Calculated properties

Experiment gives AuGa2 (Fm-3m) a volume of 18.57 Å³/atom (diffraction).
Q: What does PBEsol give for AuGa2 (Fm-3m)?
A: The cell volume per atom is 18.9 Å^3/atom.

Task: estimate the PBE+D3(BJ) result for Cd2AsBr (P3m1) (keeping the Cd2AsI lattice).
Answer: calculated band gap E_g 0.00 eV

Task: estimate the rev-vdW-DF2 result for Hf2VTaSi4 (Pmmm).
Answer: cell volume per atom 16.0 Å^3/atom

Q: What does PBEsol give for SmCo2Al3 (P6/mmm) (remark: doubtful: the run may have ended in a false, metastable or unconverged electronic or spin state)?
A: The magnetic moment is 1.01 μB/atom.

Task: estimate the LDA result for β-Sn3N4 (P63/m) (under biaxial strain of +2% in the (11-20) plane).
Answer: cell volume per atom 16.1 Å^3/atom

Task: estimate the PBEsol result for Cd3Mn2Te5 (R-3m) (+1.5% uniaxial strain along [11-20]) (remark: not the ground state).
Answer: density of states within about 0.2 eV of the Fermi energy 0.409 states/eV per atom, near-E_F spin polarization 11.08 %, largest on-site spin moment 4.092 μB, strain energy E_s 1.114 meV per atom and σ (uniaxial, tension positive) 0.956 GPa

Task: estimate the rev-vdW-DF2 result for PbSiSb2 (R3m) (under 2 GPa).
Answer: unit-cell edge length a 3.716 Å, c-axis length 29.27 Å, density 6.813 g/cm3, average distance from each atom to its closest neighbor 2.699 Å, shortest Pb–neighbor distance in the first coordination shell 3.130 Å and d_max from Pb to its first coordination shell 3.435 Å

Q: What does PET-OMat-S (machine-learned potential) give for CoCrO3 (R32)?
A: The c44 is 143.8 GPa, the Poisson's ratio from the Hill-averaged bulk and shear moduli is 0.256, the polycrystalline longitudinal sound velocity is 8.011 km s⁻¹, the shear sound speed (polycrystalline) is 4.588 km s⁻¹ and the θ_D from the mean sound velocity is 718.3 K.

Q: What does PBE give for Sc2GeHfO7 (Cm) (under biaxial strain of +1% in the (001) plane)?
A: The calculated band gap E_g is 4.27 eV.

Task: estimate the SevenNet-0 (machine-learned potential) result for Ca2Pd3Ge (R-3m).
Answer: formation enthalpy -0.81 eV per atom

Experiment gives GeS (Pnma) a band gap of 1.6 eV.
Q: What does GW (G0W0 from PBEsol) give for GeS (Cmcm)?
A: The calculated band gap E_g is 0.94 eV.

Task: estimate the PET-OMat-S (machine-learned potential) result for VNbO4 (Cmmm) (+2% [010] uniaxial strain).
Answer: cell volume per atom 11.8 Å^3/atom

Experimentally, LaKO2 (R-3m) at ambient pressure has a volume of 18.49 Å³/atom (diffraction).
Q: What does SevenNet-0 (machine-learned potential) give for LaKO2 (P63/mmc) (under 0.5 GPa)?
A: The cell volume per atom is 22.2 Å^3/atom.

Task: estimate the PET-OMAD-S (machine-learned potential) result for ordered Ge0.25Si0.75 (P2/m).
Answer: cell volume per atom 20.6 Å^3/atom

Q: What does r2SCAN give for Sr2FeNbO6 (P4/mmm)?
A: The density of states within about 0.2 eV of the Fermi energy is 0.139 states/eV per atom, the near-E_F spin polarization is -49.41 % and the largest on-site spin moment is 4.017 μB.

Task: estimate the PBEsol result for B2 RuAl (Pm-3m) (+2.4% (001) biaxial strain, out-of-plane dimension fixed) (remark: without LO-TO splitting).
Answer: highest-frequency Γ mode without LO–TO splitting 295 1/cm